Computed values

* trigonal OsBaGeO6 [P312], +2.4% shear deformation between [1-100] and [11-20]: SCAN0 calculated minimum direct energy gap 2.680 eV
* rhombohedral GaBPAs [R3m], biaxially strained by +1.2% in the (0001) plane: evGW0@r2SCAN calculated minimum direct energy gap 1.993 eV
* monoclinic C6H4BBrO2 [C2/c]: TASK calculated minimum direct energy gap 4.631 eV
* Ag2PbSiO4 [I-4], at 16 GPa: DFT (PBEsol) calculated minimum direct energy gap 1.346 eV
* alpha-tellurium dioxide [P4_12_12]: HSE12 calculated minimum direct energy gap 4.555 eV, 50th-percentile optical transition energy 7.818 eV; vs measured: smallest direct gap 3.79 eV (alpha-TeO2 (paratellurite), powder, diffuse reflectance spectroscopy)
* tetragonal ordered Mg0.25Cd0.75Se [P-4m2]: DFT (PBEsol) calculated minimum direct energy gap 0.912 eV
* monoclinic Zn2SnMgO4 [P2/m]: HSE06 hybrid DFT calculated minimum direct energy gap 2.041 eV
* monoclinic Zn2Cd3STe4 [Cm], at 1 GPa: HSE06 hybrid DFT calculated minimum direct energy gap 1.648 eV, directional harmonic mean hole mass ⟨1/mh*⟩⁻¹ 0.262 m₀
* monoclinic ordered In0.625Ga0.375Se [Pm]: GW (G₀W₀@PBEsol) calculated minimum direct energy gap 1.556 eV
* trigonal Al2B6N5P3 [P3m1], under uniaxial strain of -1% in the [1-100] direction: HSE06 hybrid DFT calculated minimum direct energy gap 1.812 eV, 50th-percentile optical transition energy 8.490 eV
* rhombohedral GaCuSi2O6 [R3], at 20 GPa: HSE06 hybrid DFT calculated minimum direct energy gap 3.536 eV
* monoclinic C4N4O4Sn [P2_1/c]: HSE06+D3(BJ) calculated minimum direct energy gap 5.698 eV
* orthorhombic Na4AgCl5 [Immm]: TASK calculated minimum direct energy gap 4.989 eV
* monoclinic ZnSnMg2O4 [P2/m], at 16 GPa: WC calculated minimum direct energy gap 1.201 eV
* rhombohedral SnZnPb3S5 [R3m]: HSE06 hybrid DFT calculated minimum direct energy gap 1.190 eV
* tetragonal Tl2NaKCl8 [I-4]: DD-r2SCANH calculated minimum direct energy gap 4.885 eV
* tin disulfide, nanosheet, in-plane strain: -2.4%, biaxial: HSE06@PBE calculated minimum direct energy gap 2.739 eV
* orthorhombic Al4Ga2LuP7 [Imm2], at 0.5 GPa: HSE06 hybrid DFT calculated minimum direct energy gap 1.998 eV
* brannerite-type ZnV2O6 [C2/m]: vdW-DF-cx calculated minimum direct energy gap 2.300 eV; vs measured: smallest direct gap 2.6 eV (powder, diffuse reflectance)
* trigonal W3MoSe7Te [P3m1]: HSE06+D3(BJ) calculated minimum direct energy gap 1.759 eV
* tetragonal germanium diselenide [I-42d], -1.5% equibiaxial strain in (110), other strain components zero: r2SCAN meta-GGA calculated minimum direct energy gap 2.258 eV; vs measured: unstrained GeSe2 (P21/c): band gap 2.74 eV (at an unstated temperature)
* tetragonal AgLi3Sr4Te4F4 [I-42m], uniaxial [110] strain of -3%, laterally clamped: CAM-B3LYP calculated minimum direct energy gap 6.091 eV
* monoclinic Ga2In3P2As3 [Cm]: DFT (PBEsol) calculated minimum direct energy gap 0.172 eV
* BSiAsN4 [R3]: HSE03 calculated minimum direct energy gap 5.456 eV
* monoclinic GaIn3TeS3 [Pm]: r2SCAN meta-GGA calculated minimum direct energy gap 1.617 eV
* monoclinic Cd3SnS4 [Pm]: B3LYP calculated minimum direct energy gap 2.647 eV, 50th-percentile optical transition energy 6.145 eV
* PICl6 [P-421m], at 8 GPa: PBEsol+D3(BJ) calculated minimum direct energy gap 2.678 eV
* C10Cl4N4S4 [P21/c]: HSE03 calculated minimum direct energy gap 2.250 eV
* hexagonal Li2Ba2SbBi [P-6m2]: WC calculated minimum direct energy gap 0.695 eV
* rhombohedral HfAg2TeO6 [R3]: DFT-LDA calculated minimum direct energy gap 0.762 eV
* tetragonal strontium peroxide [I4/mmm], uniaxial [100] strain of +2%, laterally clamped: r2SCAN meta-GGA calculated minimum direct energy gap 3.410 eV
* AsCl3 [R-3]: evGW0@r2SCAN calculated minimum direct energy gap 7.087 eV